First-principles data

Calculations on Sr3SiSe (space group P3m1) (pressurized to 2 GPa) with PBE yield an electron effective mass of 0.32 m0.

Calculations on a sheet of FeCoTe2 with PBEsol (remark: doubtful) yield a unit-cell edge length a of 3.767 Å, an average nearest-neighbour interatomic distance of 2.463 Å, a vertical height h between the lowest and highest atoms of 3.173 Å, a distance from iron to the closest atom in its first coordination shell of 2.463 Å and a maximum first-shell Fe–neighbour separation r_max of 2.664 Å.

With r2SCAN+D3(BJ), we obtain for ScB3N4 (space group C2/m) a computed electronic band gap of 0.00 eV.

With PET-OMat-S (machine-learned potential), we obtain for Pt3Zn3Sn2 (space group P-6m2) (remark: without LO-TO splitting) an ω_max(Γ) of 197 1/cm.

Calculations on CrPbO4 (space group Cmmm) ((001)-plane biaxial strain: +0.5%) with PBEsol yield a net spin moment of 0.33 μB per atom.

Calculations on In2YAlN4 (space group Ama2) with r2SCAN yield an energy relative to the I-4 ordering of 12.31 meV per atom.

Calculations on TlGaSSe (space group P-6m2) ([1-100] axis strained uniaxially by -2%) with PBE+D3(BJ) yield a total energy per atom referenced to zero strain of 2.136 meV per atom and a stress along the uniaxial loading direction (positive for tension) of -1.252 GPa.

Calculations on Janus SnSSe (space group P3m1) (-1.5% biaxial strain in the (0001) plane) with LDA (remark: doubtful) yield a hole effective mass (harmonic mean over directions) of 0.416 m0.

With LDA, we obtain for Pb3SiS8 (space group R-3m) ((0001)-plane biaxial strain: +1.6%) a V/N of 23.8 Å³ per atom.

With rev-vdW-DF2, we obtain for NbWTe4 (space group P-6m2) a density of states N(E) averaged over approximately E_F ± 0.2 eV of 0.583 states/eV per atom.

With MACE-MPA-0 (machine-learned potential), we obtain for La2CoSiO6 (space group P4/mmm) (remark: without LO-TO splitting) an ω_max(Γ) of 797 1/cm.

With LAK, we obtain for CaAl2Ge2 (space group P-3m1) a density of states N(E) averaged over approximately E_F ± 0.2 eV of 0.042 states/eV per atom.

With MS2, we obtain for rock-salt GeTe a V/N of 25.4 Å³ per atom. As measured, it has a volume of 27.27 Å³/atom (diffraction).

With rev-vdW-DF2, we obtain for AlB3N4 (space group Pmm2) a maximum first-shell N–neighbour separation r_max of 1.585 Å.

With GFN1-xTB (tight binding), we obtain for LiC12 (space group P6/mmm) a density of states N(E) averaged over approximately E_F ± 0.4 eV of 0.111 states/eV per atom.

With PBE, we obtain for TaNbVN3 (space group P3m1) ((0001)-plane biaxial strain: +1.2%) (remark: doubtful) a density of states N(E) averaged over approximately E_F ± 0.2 eV of 0.128 states/eV per atom.

Calculations on Hf3WO8 (space group Pmmm) with MACE-MPA-0 (machine-learned potential) yield a B_0 of 268 GPa.

With PBE, we obtain for MnFe2Pt2Ni7 (space group Pmmm) a density of states N(E) averaged over approximately E_F ± 0.4 eV of 0.874 states/eV per atom, a spin polarization near E_F of -36.62 % and a largest atomic spin magnetic moment of 3.517 μB.

With WC, we obtain for HfTa2WC4 (space group R3m) a density of states N(E) averaged over approximately E_F ± 0.2 eV of 0.308 states/eV per atom.

With PBEsol, we obtain for MoIr (space group R-3m) (+1.5% biaxial strain in the (0001) plane) a V/N of 14.9 Å³ per atom. In experiments on unstrained MoIr (Pmma), the volume is 14.64 Å³/atom (diffraction).

With PBE, we obtain for TiCoGe (space group P-62m) ((0001)-plane biaxial strain: -0.75%) an out-of-plane strain normal to (0001) of 0.815 %.

Calculations on CsRbYTlCl6 (space group F-43m) with PET-MAD-S 1.6 (machine-learned potential) yield a softest optical mode frequency at q = 0 (negative if unstable) of -63.19 1/cm.

Calculations on TiAl2NbCo8 (space group P3m1) with PBEsol (remark: doubtful) yield a net spin moment of 0.38 μB per atom.

With r2SCAN, we obtain for hcp Pb (space group P63/mmc) a density of states N(E) averaged over approximately E_F ± 0.2 eV of 0.539 states/eV per atom.